InSb-I, (110)-oriented surface, 9.2 Å thick layer; DFT (PBE); E_vac − E_VBM 4.46 eV [measured: ionisation energy 4.84 eV (single crystal, (110) face, 1x1 surface)]
Sc4InN5 (Immm), (010) surface, 4.5 Å film; DFT (LDA); E_vac − E_VBM 4.25 eV
As2S3, atomically thin sheet; revPBE+D3(BJ); E_vac − E_VBM 5.64 eV
trigonal SnSi2Ge3 (P3m1), (11-20)-oriented surface, 4.1 Å film with H-terminated surfaces; DFT (r2SCAN); E_vac − E_VBM 5.12 eV
InN, (110) film, about 11 Å thick, with Ga for the outermost In; DFT (PBE); E_vac − E_VBM 5.50 eV
rhombohedral BiSbSeTe2 (R3m), atomically thin sheet, N = 2 layers; PBE+D3(BJ) (remark: doubtful); E_vac − E_VBM 4.96 eV
rhombohedral SnCdSSe (R3m), atomically thin sheet, N = 3 layers; DFT (r2SCAN) (remark: doubtful); E_vac − E_VBM 4.89 eV
rhombohedral ordered Ga0.4Al0.6As0.8Sb0.2 (R3m), (11-20)-oriented surface, 4.1 Å thick layer; DFT (PBE); E_vac − E_VBM 5.34 eV
Bi2InSbTe6, neutral V_Te center (next to 1 Bi and 2 Sb) in a sheet, calculated in a cell of 20 atoms; DFT (PBE) (remark: doubtful); E_vac − E_VBM 4.59 eV
trigonal AlBN2 (P3m1), (11-20)-oriented surface, 7.1 Å thick layer; r2SCAN+rVV10; E_vac − E_VBM 5.17 eV
InSbTeSe2, atomically thin sheet; DFT (PBEsol) (remark: doubtful); E_vac − E_VBM 5.02 eV
hexagonal BN (P-6m2), atomically thin sheet, N = 4 layers; PBE0@PBE (remark: doubtful); E_vac − E_VBM 7.05 eV
monoclinic Sn3S2Se4 (Cm), atomically thin sheet, N = 2 layers; HSE06@PBE (remark: doubtful); E_vac − E_VBM 6.32 eV
rhombohedral Sb2S3 (R-3m), atomically thin sheet, N = 3 layers; r2SCAN+D4; E_vac − E_VBM 5.57 eV
Al2CTe (R3m), (11-20) surface, 10.8 Å film; PBE0; E_vac − E_VBM 5.31 eV
trigonal GeSiCSn (P3m1), (11-20)-oriented surface, 7.5 Å thick layer; DFT (PBE); E_vac − E_VBM 4.55 eV
CdSnAs2 (R-3m), (11-20) surface, 4.0 Å film; DFT (PBEsol); E_vac − E_VBM 5.09 eV
orthorhombic In2NAs (Pmn21), (100)-oriented surface, 7.8 Å thick layer; rSCAN; E_vac − E_VBM 5.38 eV
3C-GaP, (110)-oriented surface, 9.7 Å thick layer; rSCAN; E_vac − E_VBM 5.67 eV [measured: ionisation energy 6.01 eV ((110) face)]
4H-SiC, (10-10)-oriented surface, 10.7 Å film with H-terminated surfaces; DFT (r2SCAN); E_vac − E_VBM 5.18 eV
SnGe (F-43m), (110) surface, 6.6 Å film, hydrogen-capped; DFT (PBE); E_vac − E_VBM 4.67 eV
tetragonal γ-LiAlO2, (001)-oriented surface, 4.7 Å thick layer; DFT (LDA); E_vac − E_VBM 6.40 eV
orthorhombic Nb2O5 (Pmmn), (010)-oriented surface, 6.5 Å thick layer; DFT (PBE); E_vac − E_VBM 5.83 eV [measured: Nb2O5 (phase not stated): ionisation energy 7.79 eV]
ScHO2 (Cmc21), sheet, 2 layers; rev-vdW-DF2; E_vac − E_VBM 5.47 eV
GeSb2Se2Te2, atomically thin sheet; DFT (PBE) (remark: doubtful); E_vac − E_VBM 5.80 eV
trigonal InGaAlP3 (P3m1), (11-20)-oriented surface, 5.9 Å thick layer; DFT (PBE); E_vac − E_VBM 5.40 eV
chalcopyrite CuInSe2, (110)-oriented surface, 4.1 Å thick layer; DFT (PBEsol); E_vac − E_VBM 5.32 eV [measured: CuInSe2 (I-42d): ionisation energy 5.65 eV (single crystal, (011) face, photoelectron spectroscopy)]
monoclinic ordered SnPtS3.5Se0.5 (Cm), atomically thin sheet, 1-layer; HSE06@PBE (remark: doubtful); E_vac − E_VBM 6.88 eV
monoclinic ordered W0.5Mo0.5Te2 (C2/m), atomically thin sheet, N = 2 layers; HSE06@PBE; E_vac − E_VBM 4.83 eV
monoclinic Hf2TiSnS8 (Cm), atomically thin sheet, 1-layer; DFT (r2SCAN); E_vac − E_VBM 6.66 eV
tetragonal HfSiO4 (I41/amd), (110)-oriented surface, 4.7 Å thick layer; DFT (PBEsol); E_vac − E_VBM 7.89 eV
CuPt-ordered InAs0.5Sb0.5, (11-20)-oriented surface, 6.7 Å thick layer; DFT (PBEsol); E_vac − E_VBM 4.76 eV